Computed values

We ran HSE06 hybrid DFT on monoclinic TiSn₂O₆ (space group C2, monoclinic) and found that its calculated electronic band gap is 4.54 eV. We ran PBE0 on Si and found that its calculated electronic band gap is 2.00 eV. When it is measured, the band gap is 1.12 eV (adamantine, 300 K). We ran DFT (PBEsol) on a (010)-oriented surface of orthorhombic GaAl₂P₂As (space group Imm2, orthorhombic) (5.9 Å thick) and found that its calculated electronic band gap is 0.24 eV. We ran DFT (PBE) on a (112̄0)-oriented surface of hexagonal HfNbN₂ (space group P6̄m2, hexagonal) (7.6 Å thick) and found that its calculated electronic band gap is 0.00 eV. When a (100)-oriented surface of orthorhombic TaMo (space group Cmmm, orthorhombic) (11.3 Å thick) is calculated with RPBE, the calculated electronic band gap is 0.00 eV. When monoclinic ZrTaVSi₆ (space group P2, monoclinic) is calculated with MS2, the calculated electronic band gap is 0.00 eV. We ran DFT (PBE) on a (001)-oriented surface of orthorhombic BaSiN₂ (space group Cmce, orthorhombic) (3.8 Å thick) and found that its calculated electronic band gap is 1.25 eV. Measurements on bulk BaSiN2 (Cmce) find an optical gap of 4.1 eV (roughly, at an unstated temperature). We ran DFT (PBE) on a (110)-oriented surface of rutile-type ZnF₂ (10.2 Å thick) and found that its calculated electronic band gap is 3.04 eV. Experiment gives bulk ZnF2 (P42/mnm) a band gap of 7.0 eV. We ran LAK on orthorhombic In₂SeS (space group Pmn2₁, orthorhombic) and found that its calculated electronic band gap is 1.34 eV. When a nanosheet of rhombohedral La₂GeBr₂ (space group R3̄m, rhombohedral) (3-layer-thick film) is calculated with r2SCAN+rVV10, the calculated electronic band gap is 0.61 eV. When monoclinic CdZnTe₂ (space group Cm, monoclinic) is calculated with r2SCAN meta-GGA, the calculated electronic band gap is 1.37 eV. When CsRbNi2Cl6 (space group P-6m2) is calculated with DFT (PBE), the calculated electronic band gap is 1.22 eV. When a (100) slab of Ti₂BC (slab thickness of about 9 Å, indexed in the ordered cell, Ti atoms nearest the surface replaced with Mn) is calculated with DFT (PBE), the calculated electronic band gap is 0.00 eV. When tetragonal Fe₄SbAs (space group P4mm, tetragonal) is calculated with DFT (PBEsol), the calculated electronic band gap is 0.00 eV. We ran DFT (PBEsol) on a (112̄0)-oriented surface of hexagonal LaTiAl₄ (space group P6/mmm, hexagonal) (4.5 Å thick) and found that its calculated electronic band gap is 0.00 eV. We ran DFT-LDA on a (100)-oriented surface of body-centered tetragonal ZnO (11.0 Å thick) and found that its calculated electronic band gap is 1.28 eV. Experiment gives bulk ZnO (hexagonal, P63mc) a band gap of 3.35 eV.